ZrTi2S (space group Cmcm), (011) surface | r2SCAN meta-GGA | surface energy: 1.96 J m-2
Mg2 N3 Ta1 (space group Cmc21, no. 36) | r2SCAN meta-GGA | G: 57 GPa | elastic modulus (E): 150 GPa
B2 Ni1 O6 Pb1 (space group R-3, no. 148) | HSE06 hybrid DFT | cell volume per atom: 10.0 Å³/atom
Cr1 Hf15 O32 (space group Cm, no. 8) | r2SCAN meta-GGA | G: 99 GPa | elastic modulus (E): 263 GPa
CaMgSiO4 olivine | G0W0 from r2SCAN | computed G0W0+SOC direct band gap: 8.02 eV | smallest vertical gap minus band gap by single-shot GW including spin-orbit effects: 0.00 eV
YAlSe3 (space group Pm) | the study of doping limits (r2SCAN+rVV10, against HSE06's band edges) | n-type Fermi-level pinning position below the conduction band edge: -0.238 eV | E_F − E_V at the p-type doping limit: 0.41 eV
Ge1 Li2 O3 (space group Cmc21, no. 36) | r2SCAN meta-GGA | computed VBM–CBM gap: 4.48 eV [measured: optical gap = 6.0 eV]
F48 Mn1 Sn8 Sr7 (space group Fm-3m, no. 225) | r2SCAN0 | cell volume per atom: 20.2 Å³/atom